First-principles data

ordered Mg0.5Cd0.5S5 in C2/m
functional: PBE+D3(BJ)
lattice constant a: 9.032 Å
lattice constant b: 8.095 Å
lattice constant c: 7.629 Å
density: 2.860 g/cm³
mean distance to the nearest neighbour: 2.149 Å
β of the conventional cell: 107.8 °

Ba2AlVSe6 in P4/mmm
functional: PBE
lattice constant a: 4.986 Å
lattice constant c: 10.32 Å
density: 5.350 g/cm³
mean distance to the nearest neighbour: 2.711 Å

fergusonite LaNbO4 in C2/c, -1% biaxial strain in the (010) plane
functional: PBEsol
lattice constant a: 7.176 Å
lattice constant b: 11.53 Å
lattice constant c: 5.106 Å
density: 6.087 g/cm³
mean distance to the nearest neighbour: 1.969 Å
shortest distance from Nb to its first shell of neighbours: 1.854 Å
experimental value: LaNbO4 (monoclinic fergusonite, C2/c): a = 5.558, b = 11.529, c = 5.201 Å (300 K, I2/a setting, powder XRD, on the paper's own axes); unstrained LaNbO4 (monoclinic, C2/c): density = 5.906 g/cm³ (powder, X-ray density, XRD unit cell)

HfTi2O5 in Cm, +2.4% (001) biaxial strain
functional: PBEsol
lattice constant a: 10.04 Å
lattice constant b: 4.048 Å
lattice constant c: 9.373 Å
density: 6.179 g/cm³
mean distance to the nearest neighbour: 1.996 Å
shortest distance from O to its first shell of neighbours: 1.874 Å

SnPb4Te5 in C2/m
functional: PBEsol
lattice constant a: 15.04 Å
lattice constant b: 4.533 Å
lattice constant c: 11.11 Å
density: 7.986 g/cm³
mean distance to the nearest neighbour: 3.186 Å
β of the conventional cell: 119.5 °

KNi2Se2 in I4/mmm, +2.4% biaxial strain in the (001) plane
functional: PBEsol
lattice constant a: 3.969 Å
lattice constant c: 12.38 Å
density: 5.354 g/cm³
mean distance to the nearest neighbour: 2.553 Å
shortest distance from Se to its first shell of neighbours: 2.353 Å
longest distance from Se to its first shell of neighbours: 2.353 Å
experimental value: unstrained KNi2Se2 (I4/mmm): a = 3.904, c = 13.443 Å (diffraction)

ordered Sn1.5Ge1.5N4 in Pm, -3% (001) biaxial strain
functional: PBEsol
lattice constant a: 8.020 Å
lattice constant b: 3.145 Å
lattice constant c: 8.548 Å
density: 5.947 g/cm³
mean distance to the nearest neighbour: 1.884 Å
shortest distance from Ge to its first shell of neighbours: 1.817 Å

ordered Na0.5Li0.5I3O8 in P-4, at a pressure of 10 GPa
functional: PBE
lattice constant a: 7.471 Å
lattice constant c: 5.469 Å
density: 5.698 g/cm³
mean distance to the nearest neighbour: 1.902 Å
shortest distance from Na to its first shell of neighbours: 2.196 Å
longest distance from Na to its first shell of neighbours: 2.196 Å

ordered In0.5Ga0.25Al0.25N in Pm, +1% (010) biaxial strain
functional: PBE
lattice constant a: 5.523 Å
lattice constant b: 3.328 Å
lattice constant c: 5.924 Å
density: 5.831 g/cm³
mean distance to the nearest neighbour: 2.000 Å
shortest distance from N to its first shell of neighbours: 1.912 Å

Mo2W2Ta in Cm
functional: PBEsol
lattice constant a: 10.02 Å
lattice constant b: 3.165 Å
lattice constant c: 7.084 Å
density: 15.48 g/cm³
mean distance to the nearest neighbour: 2.729 Å
β of the conventional cell: 135.0 °

MnP-type palladium monosilicide in Pnma, +0.75% (001) biaxial strain
functional: PBE
lattice constant a: 5.659 Å
lattice constant b: 3.486 Å
lattice constant c: 6.144 Å
density: 7.370 g/cm³
mean distance to the nearest neighbour: 2.462 Å
shortest distance from Si to its first shell of neighbours: 2.462 Å
experimental value: PdSi (Pnma): a = 5.599, b = 3.381, c = 6.133 Å (diffraction, on the paper's own axes); unstrained PdSi (MnP type, Pnma): density = 7.62 g/cm³ (X-ray density)

calcium iridate in Cmcm, -0.8% (001) biaxial strain
functional: PBEsol
lattice constant a: 3.151 Å
lattice constant b: 9.602 Å
lattice constant c: 7.291 Å
density: 8.440 g/cm³
mean distance to the nearest neighbour: 2.059 Å
shortest distance from O to its first shell of neighbours: 1.966 Å
experimental value: CaIrO3 (Cmcm): a = 3.135, b = 9.876, c = 7.295 Å (2 K, diffraction, on the paper's own axes)

Al3FeO6 in Pc
functional: PBE+U
lattice constant a: 5.255 Å
lattice constant b: 4.892 Å
lattice constant c: 7.177 Å
β of the conventional cell: 95.60 °

W2TaN3 in Amm2, +1.5% (100) biaxial strain
functional: PBEsol
lattice constant a: 2.847 Å
lattice constant b: 2.916 Å
lattice constant c: 15.16 Å
density: 15.59 g/cm³
mean distance to the nearest neighbour: 2.201 Å
shortest distance from Ta to its first shell of neighbours: 2.209 Å

Al3ScO6 in R3
functional: PBEsol
lattice constant a: 4.930 Å
lattice constant c: 13.26 Å
density: 3.960 g/cm³
mean distance to the nearest neighbour: 1.893 Å

ordered Zn0.5Hg0.5I2 in P-4m2
functional: PBE+D3(BJ)
lattice constant a: 4.253 Å
lattice constant c: 12.52 Å
density: 5.672 g/cm³
mean distance to the nearest neighbour: 2.735 Å
shortest distance from I to its first shell of neighbours: 2.647 Å
longest distance from I to its first shell of neighbours: 2.823 Å